r2SCAN+U predicts that MnAlVO4 in Imma has a heat of formation of -2.72 eV per atom.
r2SCAN+rVV10 predicts that Zr2CO2 in R-3m has a net magnetic moment μ of 0.00 μB per atom.
r²SCAN predicts that MoOsIr in P2/m has a shear modulus G of 215 GPa and an elastic modulus of 537 GPa.
HSE predicts that NaY(CO3)2 in R3m has a theoretical band gap Eg of 5.64 eV.
GGA-PBE gives LaMgIr2Si in P4/nmm a mean atomic volume of 19.4 Å³/atom.
r²SCAN predicts that Sr5Fe6O18 in P-6m2 has a mean atomic volume of 11.8 Å³/atom.
In experiments on ZrVF6 (Fm-3m), the volume is 16.74 Å³/atom (diffraction). r2SCAN+U gives ZrVF6 in Imma a mean atomic volume of 21.0 Å³/atom.
r2SCAN with spin-orbit coupling predicts that AcHfF7 in P21/m has a valence-band-edge spin splitting calculated with r²SCAN of 0.000 meV, a Rashba spin-orbit coupling strength at the top of the valence band in r2SCAN of 0.00 eV Å, a CBM spin splitting (r2SCAN) of 0.000 meV, an αR (CBM, r2SCAN) of 0.00 eV Å and a ΔE_valley (VBM, r2SCAN) of 0.000 meV.
GGA-PBE gives Zr4TaGa2C3 in R3m a crystal density of 7.60 g cm⁻³, a cohesive energy per atom of 6.92 eV per atom and a density of states at the Fermi level of 0.30 per eV per atom.
GGA-PBE predicts that MgNiPt2 in I4/mmm has a crystal density of 13.46 g cm⁻³, an energy above the convex hull of competing phases of 59 meV atom⁻¹, a cohesive energy per atom of 4.78 eV per atom and a density of states at the Fermi level of 1.23 per eV per atom.
Experimentally, K3ZnH5 (I4/mcm) has a volume of 17.83 Å³/atom (diffraction). r2SCAN+rVV10 predicts that K3ZnH5 in I4/mcm has a mean atomic volume of 16.8 Å³/atom.
r2SCAN+rVV10 gives BaZn2Sb2 in Pnma a mean atomic volume of 27.4 Å³/atom.
r2SCAN+rVV10 predicts that K2Pd3O4 in Fddd has a net magnetic moment μ of 0.00 μB per atom.
r²SCAN predicts that NaNiIO6 in P312 has a heat of formation of -0.84 eV per atom.
r²SCAN predicts that Sr2CdGe2O7 in C2/c has a crystal density of 5.33 g cm⁻³ and a cohesive energy per atom of 4.94 eV per atom.
r²SCAN predicts that Fe2CrS4 in Imma has a theoretical band gap Eg of 0.00 eV.
r2SCAN+rVV10 predicts that GaSiS in R-3m has a theoretical band gap Eg of 1.37 eV.
r²SCAN gives FeRh8 in I4/mmm a net magnetic moment μ of 0.20 μB per atom.
r2SCAN+rVV10 predicts that ZnSi3C2N2 in P-4m2 has a mean atomic volume of 10.2 Å³/atom.
r²SCAN gives Co2Fe3O6 in C2/m a crystal density of 5.72 g cm⁻³, an energy above the convex hull of competing phases of 128 meV atom⁻¹ and a cohesive energy per atom of 5.03 eV per atom.
HSE06+D3 gives KCuBe2As2 in R-3m a net magnetic moment μ of 0.00 μB per atom.
r2SCAN+U predicts that NiMnTeO6 in P42nm has a heat of formation of -1.44 eV per atom.
r²SCAN gives Li6BeSiH4 in I4/mmm a crystal density of 1.17 g cm⁻³, an energy above the convex hull of competing phases of 123 meV atom⁻¹, a cohesive energy per atom of 2.54 eV per atom and a density of states at the Fermi level of 0.02 per eV per atom.
r2SCAN+rVV10 predicts that SbSiTe3 in R-3 has an E_exfol of 16.9 meV Å⁻².
r²SCAN gives ordered Sr0.75Ca0.25B2O4 in P-1 a crystal density of 3.44 g cm⁻³, an energy above the convex hull of competing phases of 18 meV atom⁻¹ and a cohesive energy per atom of 6.57 eV per atom.
r²SCAN gives BaZnBi2 in I4/mmm a heat of formation of -0.61 eV per atom.
r²SCAN predicts that SrTiSiO5 in C2/c has a mean atomic volume of 12.2 Å³/atom.
r2SCANh predicts that CaCuO2Br in Cmmm has a theoretical smallest valence-to-conduction band separation at the same k-point of 0.75 eV, a crystal density of 4.04 g cm⁻³ and an energy above the convex hull of competing phases of 56 meV atom⁻¹.
r2SCAN+rVV10 gives KV2F6 in Ima2 a site magnetic moment (max.) of 1.94 μB, a magnetic polarization J of 0.42 T, an absolute value of the spin polarization at EF of 100 % and an E(lowest non-FM order) − E(FM) of 27 meV per magnetic atom.
r²SCAN predicts that CrB3Se6 in P63/m has a crystal density of 3.95 g cm⁻³, an energy above the convex hull of competing phases of 29 meV atom⁻¹ and a cohesive energy per atom of 4.03 eV per atom.
r²SCAN gives LiAc2TaO6 in R-3 a mean atomic volume of 13.3 Å³/atom.
r²SCAN gives TiNbV in P4/nmm a heat of formation of 0.04 eV per atom.